Simulation summary

r2SCAN meta-GGA gives half-Heusler ZrPdSn a formation energy from the elements of -0.86 eV atom⁻¹.
HSE06 hybrid DFT gives Rb2TlLuF6 in Pc a calculated bandgap energy of 6.57 eV.
an optimally tuned hybrid (PBE-based, with a spin-orbit correction) gives KTaO3 in Pm-3m a calculated band gap indirectness (E<sub>dir</sub> − E<sub>g</sub>) from the optimally tuned hybrid of 0.56 eV.
PBEsol+DMFT at 600 K gives Cs<sub>3</sub>Mn<sub>2</sub>O<sub>8</sub> in R-3m, #166 (double counting: following, kelvin: 600) a minimum of the magnetic-ion character at the VBM and at the CBM (DMFT, 0 if gapless or if the gap is set by a wide band) of 0.0 %.
r2SCAN+D4 predicts that As<sub>4</sub>S<sub>7</sub> in P-1, #2 has a magnetization M of 0.00 Bohr magnetons per atom.
r2SCAN+rVV10 gives K<sub>2</sub>Pd<sub>3</sub>O<sub>4</sub> in Fddd, #70 a formation energy from the elements of -0.90 eV atom⁻¹.
r2SCAN meta-GGA predicts that BaSr2V2O8 in R-3m has a volume of 14.5 A^3/atom.
r2SCAN+rVV10 predicts that Rb<sub>2</sub>Tl<sub>2</sub>Al<sub>3</sub>F<sub>13</sub> in C2/m, #12 has a volume of 14.9 A^3/atom.
r2SCAN meta-GGA predicts that NbC in P63/mmc has a formation energy from the elements of -0.53 eV atom⁻¹. When NbC (cubic, Fm-3m) is measured, the formation enthalpy is -138.1 kJ/mol (298 K).
r2SCAN+U predicts that FeTiF<sub>8</sub> in C2/m, #12 has a volume of 12.9 A^3/atom.
r2SCAN+U gives Pb<sub>2</sub>TiVO<sub>6</sub> in I4mm, #107 a formation energy from the elements of -2.31 eV atom⁻¹.
r2SCAN+U+rVV10 gives bismuth manganite in Pnma, #62 a calculated direct band gap of 0.38 eV. Experimentally, BiMnO3 (monoclinic distorted perovskite, C2/c) has a band gap of 0.9 eV (powder, soft X-ray emission and absorption).
r2SCAN+D4 predicts that tellurium chloride pentafluoride in P2<sub>1</sub>, #4 has a magnitude of the lattice energy of 42.9 kJ mol⁻¹.
HSE06 hybrid DFT gives KSbP<sub>2</sub>S<sub>6</sub> in P2<sub>1</sub>, #4 a calculated direct band gap of 3.17 eV. As measured, it has a band gap of 2.9 eV (powder, 295 K, UV-vis diffuse reflectance).
r2SCAN meta-GGA gives Nb<sub>6</sub>Ni<sub>8</sub>Be<sub>15</sub> in Fm-3m, #225 a magnetization M of 0.00 Bohr magnetons per atom.
r2SCAN+U linear response, Monte Carlo gives RbCoO<sub>2</sub> in I-42d, #122 (transition: Néel) an antiferromagnetic ordering temperature T_N from linear-response exchange parameters of 716 K.